DFT results

Crystal & Space group & System & Functional & Remark & Result & lab value \\
\hline
ordered Mg$_{0.25}$Cd$_{0.25}$Zn$_{0.5}$S & #156 & -3% [0001] uniaxial strain & PBE0@PBE & - & calculated E$_{g}$^dir 3.570 eV & - \\
In$_{3}$P$_{2}$Sb & #119 & - & DFT (LDA) & - & atomic volume 27.6 Å³ per atom & - \\
ZrSiSe (zirconium silicon selenide) & #129 & - & DFT-PBE & - & C$_{44}$ 75.40 GPa; ν$_{H}$ 0.210; longitudinal acoustic velocity (polycrystalline average) 5.020 km s⁻¹; transverse sound velocity v$_{t}$ of the polycrystalline aggregate 3.042 km s⁻¹; elastic Debye temperature θ$_{D}$ 376.0 K & - \\
CoCuIn$_{2}$ & #123 & - & DFT-PBEsol & not the ground state & total magnetic moment per atom 0.16 μB per atom & - \\
ordered WS$_{0.5}$Se$_{1.5}$ & #156 & - & PBE+D3(BJ) & - & electron band mass 0.47 m0 & - \\
WS2 & P63/mmc & +2% uniaxial strain along [11-20], other dimensions held & PBE+D3(BJ) & - & elastic strain energy 5.215 meV atom⁻¹; uniaxial stress (tension positive) 4.670 GPa & - \\
Hf3WO8 & Cmmm & -1.5% biaxial strain in the (001) plane, other dimensions held & DFT-PBE & - & average in-plane normal stress (+ tensile, − compressive) -7.622 GPa & - \\
ordered Mg$_{0.2}$Zn$_{0.8}$O & #12 & -1% (001) biaxial strain & DFT (r2SCAN) & - & frequency of the lowest Γ-point optical mode (negative values denote imaginary frequencies) 130.5 cm-1; relative permittivity ε$_{r}$ (electronic contribution, averaged over directions) 4.319; long-wavelength refractive index n$_{∞}$ averaged over polarisation directions 2.078 & - \\
LiAgTa$_{2}$O$_{6}$ & #155 & +3% biaxial (0001) strain at constant perpendicular cell length & HSE06@PBE & - & calculated band gap 3.95 eV & - \\
TaWCo$_{3}$Cu & #160 & +1% biaxial (0001) strain at constant perpendicular cell length & DFT (LDA) & - & density of electronic states g(E) within roughly 0.2 eV on either side of the Fermi level 1.326 states/eV per atom; elastic strain energy 4.819 meV atom⁻¹; average in-plane normal stress (+ tensile, − compressive) 6.429 GPa & - \\
Ag$_{2}$FI & #166 & - & DFT-PBE & - & ΔH$_{f}$ -0.59 eV per atom & - \\
ScB4N5 & R3m & - & DFT-PBEsol & - & electron band mass 2.66 m0 & - \\
Mg3Zn2O5 & R-3m & -1.5% uniaxial strain along [0001] & DFT (LDA) & - & electron band mass 0.29 m0 & - \\
ordered Ga$_{0.4}$Al$_{0.6}$Sb & #8 & -3% (001) biaxial strain & PBEsol+D3 & - & hole effective mass (harmonic mean over directions) 0.114 m0 & - \\
ZnO (zinc oxide) & - & -1.5% (0001) biaxial strain & BLYP & - & elastic strain energy 4.420 meV atom⁻¹; average in-plane normal stress (+ tensile, − compressive) -3.325 GPa & - \\
α-molybdenum monoboride & - & +1% [110] uniaxial strain & PET-MAD-S 1.6 (machine-learned potential) & - & atomic volume 10.4 Å³ per atom & unstrained MoB (I41/amd): volume 10.23 Å³/atom (diffraction) \\
zinc-blende AlAs & F-43m & +2.25% biaxial strain in the (001) plane, other dimensions held & DFT-PBEsol & - & frequency of the lowest Γ-point optical mode (negative values denote imaginary frequencies) 334.4 cm-1; relative permittivity ε$_{r}$ (electronic contribution, averaged over directions) 9.918 & unstrained AlAs (F-43m): electronic permittivity 8.16 (300 K) \\
Cd3SSeTe & P3m1 & - & DFT-PBE & doubtful: the k-mesh, or the interpolation on it, may be too coarse & transverse sound velocity v$_{t}$ of the polycrystalline aggregate 1.499 km s⁻¹; elastic Debye temperature θ$_{D}$ 161.0 K & - \\
ordered In$_{0.75}$Ga$_{0.25}$N & #160 & - & DFT (r2SCAN) & - & calculated density 6.688 g/cm3; ⟨d$_{NN}$⟩ 2.078 Å; unit-cell edge length a 3.450 Å; c lattice constant 33.97 Å; mean bond length between the N site and its 4 nearest neighbours 2.118 Å & - \\
Na$_{4}$GeO$_{3}$ & #9 & - & DFT (LDA) & - & electron band mass 1.71 m0 & - \\
ordered W$_{0.5}$Mo$_{0.5}$Te$_{2}$ & #11 & -3.6% [010] uniaxial strain & RPBE & - & calculated band gap 0.00 eV & - \\
InGa$_{2}$PAs$_{2}$ & #156 & - & PET-OMAD-S (machine-learned potential) & - & polycrystalline shear modulus in the Voigt-Reuss-Hill approximation 32.37 GPa; Young's modulus E in the Hill approximation 82.87 GPa; C$_{11}$ 109.2 GPa; C$_{12}$ 40.18 GPa; C$_{13}$ 34.90 GPa; C$_{33}$ 127.2 GPa & - \\
TaGe$_{2}$ (tantalum digermanide) & #139 & +3% [100] uniaxial strain & DFT (r2SCAN) & without LO-TO splitting & maximum zone-center phonon frequency (no LO-TO splitting) 226 cm-1 & - \\
SrFe2HfO6 & R3 & +2% biaxial strain in the (0001) plane & DFT-PBE & - & atomic volume 12.4 Å³ per atom & - \\